Computed values

The (11$\bar{2}$0) surface of SnGe$_2$ [P3m1] (4.2 Å film, hydrogen-capped) was studied in DFT-PBEsol, where its E$_{vac}$ − E$_{CBM}$ equals 3.3 eV.

Within DFT (LDA), an atomically thin sheet of MoSSe [P6$_3$mc] (1 layer) (remark: doubtful) is found to have an E$_{vac}$ − E$_{CBM}$ of 3.6 eV.

Within DFT (LDA), an atomically thin sheet of InS [P6$_3$/mmc] (2 layers) is found to have an E$_{vac}$ − E$_{CBM}$ of 5.1 eV.

Experimentally, SnO2 (P42/mnm) has an electron affinity of 4.5 eV. Within DFT-r2SCAN, the (001) surface of α-PbO2-type SnO$_2$ [Pbcn] (10.5 Å film) is found to have an E$_{vac}$ − E$_{CBM}$ of 6.5 eV.

A sheet of Sb4Se3Te3 [C2/m] (1 layer) was studied in SCAN, where its E$_{vac}$ − E$_{CBM}$ equals 4.6 eV.

Experiment gives AlN (P63mc) an electron affinity of 1.9 eV. The (10$\bar{1}$0) surface of AlN (8.1 Å film) was studied in PBEsol+D3(BJ), where its E$_{vac}$ − E$_{CBM}$ equals 3.1 eV.

In experiments on HfO2 (phase not stated), the electron affinity is 2.5 eV. The (100) surface of HfO2 [Pca21] (5.2 Å film) was studied in DFT-PBE, where its E$_{vac}$ − E$_{CBM}$ equals 3.2 eV.

As measured, PbSe (Fm-3m) has an electron affinity of 4.2 eV. Within rev-vdW-DF2, a sheet of PbSe [Cmcm] (3 layers) is found to have an E$_{vac}$ − E$_{CBM}$ of 3.7 eV.

The (110) surface of SnGeO4 [I41md] (4.7 Å film) was studied in DFT-PBE, where its E$_{vac}$ − E$_{CBM}$ equals 6.2 eV.

A sheet of WSSe [Cm] (1 layer) was studied in optB88-vdW, where its E$_{vac}$ − E$_{CBM}$ equals 4.0 eV.

The (11$\bar{2}$0) surface of Mg$_2$SSe [R$\bar{3}$m] (9.4 Å film) was studied in HSE03, where its E$_{vac}$ − E$_{CBM}$ equals 3.5 eV.

The (11-20) surface of CuPt-ordered In2AsSb [R3m] (4.4 Å film) was studied in vdW-DF-C09, where its E$_{vac}$ − E$_{CBM}$ equals 3.5 eV.

As measured, TiO2 (phase not stated) has an electron affinity of 4.1 eV (from conduction band minimum versus vacuum). The (10$\bar{1}$1) surface of TiO$_2$ [P6$_2$22] (3.9 Å film) was studied in DFT-HSE06, where its E$_{vac}$ − E$_{CBM}$ equals 4.2 eV.

Experimentally, the (10-10) surface of GaN (P63mc) has an electron affinity of 4.06 eV ((10-10) face, scanning tunnelling spectroscopy in vacuum). Within DFT-r2SCAN, the (10$\bar{1}$0) surface of GaN (13.8 Å film) is found to have an E$_{vac}$ − E$_{CBM}$ of 3.9 eV.

Within DFT-PBEsol, the (11$\bar{2}$0) surface of InGaS$_3$ [R3c] (12.7 Å film) is found to have an E$_{vac}$ − E$_{CBM}$ of 5.2 eV.

Within DFT-PBE, the (001) surface of wolframite-type MnMoO$_4$ (5.0 Å film) (remark: not the ground state) is found to have an E$_{vac}$ − E$_{CBM}$ of 4.4 eV.